- FeCo<sub>3</sub> (Pm-3m, no. 221), same cell size and shape as TiCo<sub>3</sub>: v2-sregTM net spin moment 1.92 Bohr magnetons per atom
- trirutile-type magnesium tantalate, +1.5% uniaxial strain parallel to [110]: r2SCAN+SOC V/N 11.5 Å^3/atom; vs expt.: unstrained MgTa2O6 (P42/mnm): volume 11.38 Å³/atom (diffraction)
- Li<sub>8</sub>Cu (I4/mmm, no. 139): BEEF-vdW mean density of states in a window of roughly ±0.2 eV centred on E<sub>F</sub> 0.465 states/eV per atom
- Ba<sub>3</sub>SrCu<sub>4</sub>O<sub>8</sub> (Cm, no. 8), +2% isotropic strain within the (010) plane: r2SCAN meta-GGA lattice parameter a 7.914 Å, b-axis lattice constant 7.944 Å, cell length c 8.589 Å, mass density 5.577 g/cm³, avg. NN distance r<sub>NN</sub> 2.096 Å, minimum first-shell distance around Cu 1.889 Å
- NaBaCdSb (F-43m, no. 216): DFT-LDA electron effective mass 0.15 m_e
- HMnOI (Pmc2<sub>1</sub>, no. 26): GGA-PBEsol hole effective mass m<sub>h</sub>* harmonically averaged over directions 0.525 m_e, largest local magnetic moment (spin contribution) 4.370 μ_B
- CoMn<sub>7</sub>B<sub>4</sub> (Amm2, no. 38): PET-OMat-S (machine-learned potential) arithmetic mean of the Voigt and Reuss shear moduli 126.2 GPa, polycrystalline Young's modulus (Hill) 317.5 GPa, Poisson's ratio from the Hill-averaged bulk and shear moduli 0.258, polycrystalline longitudinal sound velocity 7.121 km s⁻¹, transverse sound velocity v<sub>t</sub> of the polycrystalline aggregate 4.065 km s⁻¹, Θ<sub>D</sub> (elastic) 650.9 K
- 2H-vanadium ditelluride: HSE06+D3(BJ) largest local magnetic moment (spin contribution) 1.326 μ_B
- Co7Pt (Fmm2): GGA-PBEsol mass density 11.43 g/cm³, avg. NN distance r<sub>NN</sub> 2.460 Å, lattice parameter a 5.022 Å, b-axis lattice constant 8.074 Å, cell length c 8.704 Å, average nearest-neighbor distance at the 12-coordinate Co site 2.497 Å
- cesium hexafluorostannate (Fm-3m, no. 225), same cell size and shape as Cs<sub>2</sub>GeF<sub>6</sub>: GGA-PBEsol (remark: without LO-TO splitting) maximum zone-center phonon frequency (no LO-TO splitting) 541 cm⁻¹
- Ga<sub>2</sub>Al<sub>2</sub>AsSb<sub>3</sub> (Fmm2, no. 42), chemically ordered, Amm2: PET-OMAD-S (machine-learned potential) polycrystalline longitudinal sound velocity 4.426 km s⁻¹, transverse sound velocity v<sub>t</sub> of the polycrystalline aggregate 2.507 km s⁻¹, Θ<sub>D</sub> (elastic) 276.0 K
- Ga8Pb (I4/mmm): HSE06 hybrid DFT (remark: doubtful) mean density of states in a window of roughly ±0.2 eV centred on E<sub>F</sub> 0.368 states/eV per atom